DFT results

| crystal | space group | case | theory | remark | result | experiment |
|---|---|---|---|---|---|---|
| Si2GeP4 | Imma, no. 74 | - | DFT-PBEsol | - | V/N 17.5 A^3/atom | - |
| In4AlGaP2As4 | Cm, no. 8 | - | DFT-HSE06 | - | lattice parameter a 21.70 Å; cell parameter along the b axis 4.169 Å; c-axis lattice parameter 7.220 Å; theoretical density 4.947 g/cc; mean nearest-neighbour (NN) spacing 2.513 Å; angle β between the conventional lattice vectors a and c 109.4 ° | - |
| Cs2SrPbBi2 | P-4m2, no. 115 | - | DFT-r2SCAN | - | lowest zone-center optical phonon frequency (negative if imaginary) 20.09 1/cm | - |
| W2AlC | P6_3/mmc, no. 194 | - | HSE12s | - | average DOS within approximately ±0.2 eV of the Fermi level 0.461 states/eV per atom | - |
| Cs2POF5 | I4mm | - | DFT-r2SCAN | - | lowest zone-center optical phonon frequency (negative if imaginary) 61.61 1/cm; mean electronic dielectric constant ε∞ 2.050; n_avg (long-wavelength limit, mean over directions) 1.432; linear birefringence (e-ray index minus o-ray index) -0.003 | - |
| CsAuSe3 | C2/c, no. 15 | shear strain of +1.2% between the [001] and [010] directions | DD-r2SCANH | - | calculated minimum direct band gap 2.000 eV | - |
| NiIn4Cu2 | I4/mmm | - | DFT-HSE06 | - | calculated Eg 0.00 eV | - |
| CsCl-type RhIn | Pm-3m, no. 221 | - | DFT (LDA) | without LO-TO splitting | highest-frequency Γ mode without LO–TO splitting 184 1/cm | - |
| K5H4F | C2/m | - | DFT-PBEsol | - | V/N 21.1 A^3/atom | - |
| Sr3PBr3 | Pm-3m, no. 221 | lattice parameters set to Ca3PBr3 values | DFT-r2SCAN | without LO-TO splitting | highest-frequency Γ mode without LO–TO splitting 253 1/cm | - |
| NaLiH4O2BrI | Pm, no. 6 | P = 2 GPa | r2SCAN+D3(BJ) | - | lowest zone-center optical phonon frequency (negative if imaginary) 64.16 1/cm; mean electronic dielectric constant ε∞ 2.917; n_avg (long-wavelength limit, mean over directions) 1.708 | - |
| SrCuGe | P6_3/mmc, no. 194 | - | DFT (LDA) | - | calculated Eg 0.00 eV | - |
| MgY2SnO6 | R-3 | - | DFT-PBEsol | - | effective mass of electrons 0.43 m_0 | - |
| H | Pa-3, no. 205 | P = 1 GPa | HSE06+D3 | doubtful: two programs disagree under rVV10 | lattice parameter a 4.072 Å; change in cell volume -20.44 % | - |
| Sr2OBrI | C2/m | - | r2SCAN+D4 | - | calculated Eg 4.10 eV | - |
| Cd2ZnSeTe2 | I-4m2, no. 119 | - | PET-OMat-S+D3(BJ) (machine-learned potential) | without LO-TO splitting | highest-frequency Γ mode without LO–TO splitting 188 1/cm | - |
| Ni3Al | Fm-3m, no. 225 | - | DFT-HSE06 | - | calculated Eg 0.00 eV | Ni3Al (Cu3Au type, Pm-3m): band gap 0 eV (a metal, no gap) |
| SnGe2Te6 | C2/c, no. 15 | - | GW (G₀W₀@r2SCAN) | - | calculated Eg 1.23 eV | - |
| ilmenite NiTiO3 | - | -0.5% strain applied along the [0001] axis | rigid-ion Morse (force field) | not the ground state | lowest zone-center optical phonon frequency (negative if imaginary) 164.6 1/cm | - |
| ZrTe3 | P2_1/m, no. 11 | - | optPBE-vdW | - | V/N 30.7 A^3/atom | volume 28.95 Å³/atom (293 K, diffraction) |
| Na2TaSBr5 | I4mm, no. 107 | - | vdW-DF3-opt1 | - | calculated Eg 1.45 eV | - |
| NiAg3 | I4/mmm, no. 139 | - | TM | - | calculated Eg 0.00 eV | - |
| Ta2VC | P6_3/mmc, no. 194 | - | DFT-HSE06 | - | calculated Eg 0.00 eV | - |
| BaZnAlSi2 | I-4m2, no. 119 | - | PET-MAD-S 1.6 (machine-learned potential) | - | formation energy -0.33 eV atom⁻¹ | - |